{"formula": "alpha-zirconium", "sg": "P63/mmc", "case": "under biaxial strain of -3.6% in the (0001) plane, other dimensions fixed", "xc": "PET-MAD-S 1.6 (machine-learned potential)", "remark": "without LO-TO splitting", "highest-frequency Γ mode without LO–TO splitting [cm⁻¹]": 171}
{"formula": "Sn3Si2GeS12", "sg": "P2", "case": "at p = 2.5 GPa", "xc": "r2SCAN", "remark": "without LO-TO splitting", "highest-frequency Γ mode without LO–TO splitting [cm⁻¹]": 546}
{"formula": "rock-salt SrTe", "sg": "Fm-3m", "case": "+1.6% biaxial strain in the (001) plane", "xc": "PBE", "remark": "without LO-TO splitting", "highest-frequency Γ mode without LO–TO splitting [cm⁻¹]": 126}
{"formula": "Ge2C", "sg": "P-3m1", "xc": "r2SCAN", "remark": "without LO-TO splitting", "highest-frequency Γ mode without LO–TO splitting [cm⁻¹]": 656}
{"formula": "ScInN2", "sg": "P-3m1", "case": "ε_[0001] = +1.2%, uniaxial", "xc": "PBE", "remark": "without LO-TO splitting", "highest-frequency Γ mode without LO–TO splitting [cm⁻¹]": 603}
{"formula": "ZnIn2GeO6", "sg": "P-6m2", "xc": "MACE-MPA-0 (machine-learned potential)", "remark": "without LO-TO splitting", "highest-frequency Γ mode without LO–TO splitting [cm⁻¹]": 727}
{"formula": "In6As5Sb", "sg": "Pm", "xc": "PBE", "remark": "without LO-TO splitting", "highest-frequency Γ mode without LO–TO splitting [cm⁻¹]": 205}
{"formula": "Al2PSb", "sg": "R3m", "case": "+1% biaxial strain in the (0001) plane", "xc": "revTPSS", "remark": "without LO-TO splitting", "highest-frequency Γ mode without LO–TO splitting [cm⁻¹]": 410}
{"formula": "In3AlO6", "sg": "R3", "case": "biaxial ε∥ = -3.6%, (0001) plane", "xc": "PBEsol", "remark": "without LO-TO splitting", "highest-frequency Γ mode without LO–TO splitting [cm⁻¹]": 673}
{"formula": "CuScO2", "sg": "R-3m", "case": "on the lattice of CuInO2", "xc": "r2SCAN", "remark": "without LO-TO splitting", "highest-frequency Γ mode without LO–TO splitting [cm⁻¹]": 638}
{"formula": "LiAgPbN2", "sg": "P-4m2", "xc": "PBEsol", "remark": "without LO-TO splitting", "highest-frequency Γ mode without LO–TO splitting [cm⁻¹]": 458}
{"formula": "KBC7", "sg": "Amm2", "xc": "PET-OMAD-S (machine-learned potential)", "remark": "without LO-TO splitting", "highest-frequency Γ mode without LO–TO splitting [cm⁻¹]": 1475}
{"formula": "indium monosulfide", "case": "two-dimensional crystal", "xc": "LDA", "remark": "without LO-TO splitting", "highest-frequency Γ mode without LO–TO splitting [cm⁻¹]": 300}
{"formula": "cubic gallium phosphide", "case": "under biaxial strain of +2.4% in the (001) plane, other dimensions fixed", "xc": "GFN1-xTB (tight binding)", "remark": "without LO-TO splitting", "highest-frequency Γ mode without LO–TO splitting [cm⁻¹]": 278, "lab value": "unstrained GaP (zinc blende, F-43m): highest zone-centre phonon = 367.3 cm⁻¹ (300 K, Raman scattering)"}
{"formula": "beta-cobalt aluminide", "case": "lattice fixed to that of CoGa", "xc": "PBEsol", "remark": "without LO-TO splitting", "highest-frequency Γ mode without LO–TO splitting [cm⁻¹]": 330}
{"formula": "AlB2N2P", "sg": "Cm", "xc": "PET-OMat-S (machine-learned potential)", "remark": "without LO-TO splitting", "highest-frequency Γ mode without LO–TO splitting [cm⁻¹]": 1389}
{"formula": "BaSrO2", "sg": "R-3m", "case": "under biaxial strain of -4.5% in the (0001) plane, other dimensions fixed", "xc": "PBEsol+D3(BJ)", "remark": "without LO-TO splitting", "highest-frequency Γ mode without LO–TO splitting [cm⁻¹]": 472}
{"formula": "Cd3S2Te", "sg": "P3m1", "case": "biaxial ε∥ = -3%, (0001) plane", "xc": "CHGNet 0.3.0 (machine-learned potential)", "remark": "without LO-TO splitting", "highest-frequency Γ mode without LO–TO splitting [cm⁻¹]": 227}
{"formula": "Cd2SSe", "sg": "P-6m2", "xc": "SevenNet-0 (machine-learned potential)", "remark": "without LO-TO splitting", "highest-frequency Γ mode without LO–TO splitting [cm⁻¹]": 215}
{"formula": "TiWAl6", "sg": "P4/mmm", "xc": "EAM (force field)", "remark": "doubtful: it relaxed to a cell whose proportions differ from the given one's by over 8%; without LO-TO splitting", "highest-frequency Γ mode without LO–TO splitting [cm⁻¹]": 286}
{"formula": "WSSe", "case": "two-dimensional crystal", "xc": "r2SCAN", "remark": "without LO-TO splitting", "highest-frequency Γ mode without LO–TO splitting [cm⁻¹]": 419}
{"formula": "Au2InAs", "sg": "Pmn21", "xc": "PET-OMat-S (machine-learned potential)", "remark": "without LO-TO splitting", "highest-frequency Γ mode without LO–TO splitting [cm⁻¹]": 166}
{"formula": "iron(II) bromide", "case": "two-dimensional crystal, in-plane εxx = εyy = +3%", "xc": "RPBE", "remark": "without LO-TO splitting", "highest-frequency Γ mode without LO–TO splitting [cm⁻¹]": 197}
{"formula": "BaPbZr2O6", "sg": "Fm-3m", "xc": "PBEsol", "remark": "without LO-TO splitting", "highest-frequency Γ mode without LO–TO splitting [cm⁻¹]": 816}
{"formula": "Fe2Co4ZnSi", "sg": "R-3m", "xc": "PET-OMat-S (machine-learned potential)", "remark": "without LO-TO splitting", "highest-frequency Γ mode without LO–TO splitting [cm⁻¹]": 334}
{"formula": "ErReAg4", "sg": "F-43m", "xc": "PET-OMat-S (machine-learned potential)", "remark": "without LO-TO splitting", "highest-frequency Γ mode without LO–TO splitting [cm⁻¹]": 271}
{"formula": "tantalum arsenide", "sg": "I41md", "xc": "PBE", "remark": "without LO-TO splitting", "highest-frequency Γ mode without LO–TO splitting [cm⁻¹]": 251, "lab value": "highest zone-centre phonon = 261 cm⁻¹ (at room temperature, by polarised Raman scattering, on a single crystal)"}
{"formula": "Sc3BBi", "sg": "Pm-3m", "xc": "PBE", "remark": "without LO-TO splitting", "highest-frequency Γ mode without LO–TO splitting [cm⁻¹]": 487}
{"formula": "ZnHgTe2", "sg": "R3m", "case": "biaxial ε∥ = -2%, (0001) plane", "xc": "PBE", "remark": "without LO-TO splitting", "highest-frequency Γ mode without LO–TO splitting [cm⁻¹]": 166}
{"formula": "2H-silicon carbide", "case": "biaxial ε∥ = -0.75%, (0001) plane", "xc": "PBE", "remark": "without LO-TO splitting", "highest-frequency Γ mode without LO–TO splitting [cm⁻¹]": 822, "lab value": "unstrained SiC (3-layer polytype, F-43m): highest zone-centre phonon = 795 cm⁻¹ (Raman)"}
{"formula": "SnSi3Ge4", "sg": "P-4m2", "case": "ε_[001] = -0.8%, uniaxial", "xc": "PET-MAD-S 1.6 (machine-learned potential)", "remark": "without LO-TO splitting", "highest-frequency Γ mode without LO–TO splitting [cm⁻¹]": 397}
{"formula": "cubic boron arsenide", "sg": "F-43m", "case": "biaxial ε∥ = -1.6%, (001) plane", "xc": "PBE", "remark": "without LO-TO splitting", "highest-frequency Γ mode without LO–TO splitting [cm⁻¹]": 697, "lab value": "unstrained BAs (zinc blende, F-43m): highest zone-centre phonon = 698 cm⁻¹ (single crystal, 294 K, Raman spectroscopy)"}